Calculated properties

According to DFT (PBEsol), ordered Zr0.5Ti0.5Si [Pmn21] has a cell length a of 3.702 angstrom, a cell length b of 6.697 angstrom, a unit-cell parameter c of 5.139 angstrom, a ρ_calc of 5.090 g/cm^3, an average nearest-neighbor distance ⟨dNN⟩ of 2.526 angstrom and a closest atom–atom distance of 2.428 angstrom.

According to DFT (PBE), CuPt-ordered Ga0.5Al0.5As has a cell length a of 4.076 angstrom, a unit-cell parameter c of 19.77 angstrom, a ρ_calc of 4.319 g/cm^3, an average nearest-neighbor distance ⟨dNN⟩ of 2.482 angstrom and an average distance from As to its 4 nearest neighbors of 2.488 angstrom.

At the DFT (PBE) level, La3LuO6 [P3m1] shows a cell length a of 3.856 angstrom, a unit-cell parameter c of 12.15 angstrom, a ρ_calc of 7.300 g/cm^3, an average nearest-neighbor distance ⟨dNN⟩ of 2.354 angstrom and a closest atom–atom distance of 2.145 angstrom.

At the DFT (PBE) level, α-Co2Si shows a cell length a of 4.879 angstrom, a cell length b of 3.711 angstrom and a unit-cell parameter c of 7.036 angstrom. Experiment gives Co2Si (Pnma) a = 4.918, b = 3.738, c = 7.109 Å (diffraction, on the paper's own axes).

According to DFT (PBEsol), nitrogen-site phosphorus (next to 6 Ti) in Ti3Nb2N5 [I4/mmm] (20% P) has a cell length a of 3.074 angstrom, a unit-cell parameter c of 23.90 angstrom, a mean dopant-site bond length (CN = 6) of 2.498 angstrom and a ΔV/V (per-atom volumes) of 15.00 %.

At the DFT (PBEsol) level, Mg4AlSb [R-3m] shows a cell length a of 4.680 angstrom and a unit-cell parameter c of 23.72 angstrom.

According to DFT (r2SCAN), YNbO4 [P2/c] has a cell length a of 5.107 angstrom, a cell length b of 5.432 angstrom, a unit-cell parameter c of 5.313 angstrom, a ρ_calc of 5.566 g/cm^3, an average nearest-neighbor distance ⟨dNN⟩ of 1.969 angstrom and a lattice angle β of the conventional cell of 95.69 deg. As measured, YNbO4 (β-fergusonite, C2/c) has a density of 5.57 g/cm³ (calculated from cell).

At the DFT (PBEsol) level, nickel-site iron in rutile NiF2 [P42/mnm] (1 in 8) shows a cell length a of 4.643 angstrom, a unit-cell parameter c of 3.062 angstrom, a mean dopant-site bond length (CN = 6) of 2.014 angstrom and a ΔV/V (per-atom volumes) of 1.334 %.

At the DFT (r2SCAN) level, Zn substituting for Cu in Cu [Fm-3m] (1 in 27) shows a cell length a of 3.586 angstrom, a mean dopant-site bond length (CN = 12) of 2.547 angstrom and a ΔV/V (per-atom volumes) of 0.645 %.

According to DFT (PBE), magnesium-site zinc in ordered MgGa0.5Al1.5O4 [C2/m] (1 in 4) has a cell length a of 10.03 angstrom, a cell length b of 5.757 angstrom, a unit-cell parameter c of 5.857 angstrom, a mean dopant-site bond length (CN = 6) of 2.090 angstrom and a ΔV/V (per-atom volumes) of 0.588 %.

At the DFT (r2SCAN) level, selenium-site bromine in NaSbSe2 [R-3m] (1 in 32) shows a cell length a of 4.153 angstrom, a unit-cell parameter c of 20.98 angstrom, a mean dopant-site bond length (CN = 6) of 3.077 angstrom and a ΔV/V (per-atom volumes) of 1.050 %.

According to DFT (LDA), Ni3Sn4 [C2/m] has a cell length a of 12.02 angstrom, a cell length b of 3.993 angstrom, a unit-cell parameter c of 5.141 angstrom, a ρ_calc of 9.079 g/cm^3, an average nearest-neighbor distance ⟨dNN⟩ of 2.548 angstrom and a lattice angle β of the conventional cell of 105.2 deg. As measured, Ni3Sn4 (C2/m) has a = 12.214, b = 4.06, c = 5.219 Å (diffraction, on the paper's own axes) and a density of 8.64 g/cm³.

According to DFT (PBEsol), copper-site zinc in sulvanite-type Cu3TaS4 (8.33% Zn) has a cell length a of 5.452 angstrom, a mean dopant-site bond length (CN = 4) of 2.394 angstrom and a ΔV/V (per-atom volumes) of 0.216 %.

According to DFT (PBE), a thin (110)-oriented layer of NaBi (about 7 Å thick ({100} on the underlying cubic axes)) has a cell length a of 4.871 angstrom, a cell length b of 4.885 angstrom, an average nearest-neighbor distance ⟨dNN⟩ of 3.412 angstrom and an out-of-plane distance between the outermost atoms of 5.484 angstrom.

According to DFT (PBEsol), L12 NiAu3 has a cell length a of 3.948 angstrom, a ρ_calc of 17.52 g/cm^3, an average nearest-neighbor distance ⟨dNN⟩ of 2.792 angstrom and a closest atom–atom distance of 2.792 angstrom.

According to DFT (r2SCAN), Sb substituting for Se (site 2 of 4) in Al2Se3 [R3] (1 in 24) has a cell length a of 6.732 angstrom, a unit-cell parameter c of 19.53 angstrom, a mean dopant-site bond length (CN = 4) of 2.642 angstrom and a ΔV/V (per-atom volumes) of 2.183 %.